Computed values

compound	space group	case	method	mean atomic volume [Å³ per atom]	measured
CoNi2Si6	I4/mmm, no. 139	-1% uniaxial strain along [100]	GFN1-xTB (tight binding)	14.4	-
La7Ni3	P63mc, no. 186	-	PBE	28.7	volume = 28.83 Å³/atom (diffraction)
YB6	Pm-3m	-	SevenNet-l3i5 (machine-learned potential)	9.9	-
Li2TaSbO6	R3, no. 146	+2.4% biaxial strain in the (11-20) plane	SevenNet-0 (machine-learned potential)	11.1	-